{"formula": "Ca6ZrS8", "sg": "Fm-3m", "xc": "AM05", "calculated direct band gap [eV]": 2.010}
{"formula": "LiZrRuSb", "sg": "F-43m", "xc": "SCAN+rVV10", "calculated direct band gap [eV]": 2.074}
{"formula": "NiO2", "sg": "P63mc", "case": "+0.75% biaxial strain in the (0001) plane", "xc": "HSE06+D3", "calculated direct band gap [eV]": 2.739, "strain energy [meV atom⁻¹]": 1.603, "avg. in-plane stress (+ = tension) [GPa]": 3.448}
{"formula": "monoclinic BaCs2SSe3Zn2", "sg": "Cm, #8", "xc": "DD-r²SCANH", "calculated direct band gap [eV]": 3.421}
{"formula": "triclinic Bi4O7", "sg": "P-1, #2", "measured": "band gap 1.82 eV (powder, UV-vis diffuse reflectance)", "xc": "hybrid DFT (HSE06)", "calculated direct band gap [eV]": 2.350}
{"formula": "tetragonal MgS2Zn", "sg": "P-4m2, #115", "case": "+1% biaxial strain in the (001) plane", "xc": "mBJ", "calculated direct band gap [eV]": 4.175}
{"formula": "B2AsN", "sg": "P-4m2", "case": "+0.5% biaxial strain in the (001) plane", "xc": "hybrid DFT (HSE06)", "calculated direct band gap [eV]": 0.666, "strain energy [meV atom⁻¹]": 0.695, "avg. in-plane stress (+ = tension) [GPa]": 2.326}
{"formula": "cubic AsBr3Sr3", "sg": "Pm-3m, #221", "xc": "HISS", "calculated direct band gap [eV]": 2.550, "mh* (harmonic average over directions) [m0]": 0.420, "Hill-averaged shear modulus GH [GPa]": 20.77, "VRH Young's modulus [GPa]": 51.31, "C11 [GPa]": 77.76, "C12 [GPa]": 9.50}
{"formula": "cubic BaF6Sn", "sg": "Fm-3m, #225", "case": "-1.6% biaxial strain in the (001) plane", "xc": "hybrid DFT (HSE06)", "calculated direct band gap [eV]": 8.282, "strain energy [meV atom⁻¹]": 4.701, "avg. in-plane stress (+ = tension) [GPa]": -2.098}
{"formula": "rhombohedral MgS4SeZn4", "sg": "R3m, #160", "case": "+1% biaxial strain in the (0001) plane", "xc": "LC-ωPBE", "calculated direct band gap [eV]": 7.589}
{"formula": "trigonal PtS6SnZr", "sg": "P3m1, #156", "case": "+0.75% shear strain between [11-20] and [1-100]", "xc": "DD-RSH-CAM", "calculated direct band gap [eV]": 2.047}
{"formula": "cubic Mg4SSe3", "sg": "Pm-3m, #221", "case": "+1.6% uniaxial strain along [110]", "xc": "DSH", "calculated direct band gap [eV]": 2.958}
{"formula": "monoclinic O8SSeTe2", "sg": "Cm, #8", "case": "+2% biaxial strain in the (010) plane", "xc": "hybrid DFT (HSE06)", "calculated direct band gap [eV]": 4.437}
{"formula": "Tl3OCl", "sg": "C2/m", "xc": "DFT (PBEsol)", "remark": "doubtful: the gap is so narrow that the bands may be crossed or inverted", "calculated direct band gap [eV]": 0.512}
{"formula": "stannite Cu2GeSe4Zn", "measured": "Cu2GeSe4Zn (I-4): band gap 1.38 eV (powder, diffuse reflectance)", "xc": "hybrid DFT (HSE06)", "calculated direct band gap [eV]": 0.882}
{"formula": "rhombohedral AsB3N2", "sg": "R32, #155", "case": "on the lattice of B3N2P", "xc": "SCAN0", "calculated direct band gap [eV]": 3.427}